compound & symmetry & system & lab value & theory & remark & result \\
\hline
CuAu-ordered GaSb0.5As0.5 & - & - & - & DFT-PBE & - & compression modulus 51 GPa \\
θ-Al2O3 & C2/m & - & band gap = 7.4 eV (θ) & MS2 & - & theoretical band gap 4.83 eV \\
cubic Li2PtSb & No. 216 & neutral Li-on-Pt antisite defect, 32-site supercell, all Δμ = 0 relative to the elemental phases & - & SevenNet-0 (machine-learned potential) & - & ΔEf 0.47 eV \\
Ir2Si3 & P-3m1 & - & - & DFT-PBE & - & a-axis lattice constant 4.054 Å; c 5.211 Å \\
orthorhombic TaWN2 & No. 44 & - & - & DFT-PBE & - & N(E) within ~0.2 eV of EF 0.355 states/eV per atom; mean carrier speed at the Fermi energy 5.361 10⁵ m/s \\
palmierite-type Ba3Nb2O8 & R-3m & - & a = 6.048, c = 21.289 Å (diffraction) & DFT-PBEsol & - & a-axis lattice constant 6.023 Å; c 21.35 Å; crystal density 5.390 g/cm³; average nearest-neighbour interatomic distance 2.028 Å; mean bond length at the Nb site for 4-fold coordination 1.847 Å \\
trigonal potassium hexafluorotitanate(IV) (K2TiF6) & No. 164 & (10-10) facet, 10.1 Å slab & - & DFT-PBE & - & average nearest-neighbour interatomic distance 2.080 Å; height difference between the highest and lowest nuclei in the film 8.259 Å; minimum atomic pair distance r_min 1.868 Å \\
Hf3Se5S & - & 2D slab & - & MACE-MPA-0 (machine-learned potential) & - & enthalpy of formation -1.40 eV per atom \\
rhombohedral ordered In0.8Al0.2As & No. 160 & - & - & PET-MAD-S 1.6 (machine-learned potential) & without LO-TO splitting & highest Γ-point phonon frequency 364 cm^-1 \\
Pt2Pd2Se4Te3S & - & sheet & - & PET-OMAD-S (machine-learned potential) & - & enthalpy of formation -0.19 eV per atom \\
θ-Al2Cu & I4/mcm & (101) surface, 5.7 Å film & - & DFT (LDA) & doubtful: it includes the strain energy of another functional's geometry & surface energy per unit area 1.35 J/m^2 \\
Zr2AlC MAX phase & No. 194 & B substituting for C, 1 out of 8 & - & DFT (LDA) & - & N(E) within ~0.4 eV of EF 0.449 states/eV per atom \\
trigonal GaAl2As2P & No. 156 & (11-20) facet, 4.0 Å slab & - & PBEsol+D3(BJ) & - & theoretical band gap 1.93 eV \\
tetragonal Sr2MnO4 & No. 139 & (001) facet, 12.5 Å slab & - & DFT-PBE & not the ground state & average nearest-neighbour interatomic distance 2.111 Å; height difference between the highest and lowest nuclei in the film 10.17 Å; minimum atomic pair distance r_min 1.918 Å \\
tetragonal IrCo2NiAl4 & No. 123 & Fe substituting for Ni, 1 out of 4 & - & DFT-PBEsol & - & a-axis lattice constant 2.892 Å; c 11.41 Å; ⟨dNN⟩ (dopant site, 14-fold coordination) 2.634 Å; ΔV_atom/V_atom -0.308 % \\
rhombohedral Ge2SiN4 & No. 160 & In substituting for Ge (4-fold site), 1 out of 8 & - & PBEsol+D3 & - & theoretical max. energy gap near EF 2.058 eV; theoretical energy of the lowest unoccupied state relative to the highest occupied state 0.000 eV \\
tetragonal silicon(IV) sulfide & - & (110) facet, 7.6 Å slab & - & PBE+D3 & - & electron affinity χ 4.44 eV \\
rhombohedral InGaMgO4 & No. 160 & neutral Mg monovacancy, cell size N_atoms = 28 & - & DFT-PBEsol & - & total magnetic moment per cell 2 μB; largest on-site spin moment 0.379 μB \\
beta-GaAlO3 & - & (100) facet, 5.9 Å slab & - & HSE06@PBE & - & electron affinity χ 3.48 eV \\
HfSSe & P3m1 & sheet, 5 layers & - & PBE+D3(BJ) & - & electron affinity χ 5.10 eV \\
monoclinic zinc tungsten oxide & - & (001) facet, 7.5 Å slab & - & HSE06@PBE & - & theoretical min. direct gap 4.751 eV \\
tetragonal Mg4ZrGeO8 & No. 82 & - & - & DFT-r2SCAN & - & me* 0.41 m0 \\
rhombohedral ordered Ba0.5Sr0.5TiO3 & No. 160 & F substituting for O (6-fold site), 16.7% F doping & Ba0.5Sr0.5TiO3 (alloy, Pm-3m): optical gap = 3.2 eV (film, spin-coated at 8000 rpm on Si(100), annealed 850 C, reflectance Tauc plot) & DFT-PBE & - & theoretical max. energy gap near EF 2.017 eV; theoretical energy of the lowest unoccupied state relative to the highest occupied state 0.000 eV \\
Zn3CdGe2Si2O12 & P1 & - & - & DFT-PBEsol & - & enthalpy of formation -1.79 eV per atom \\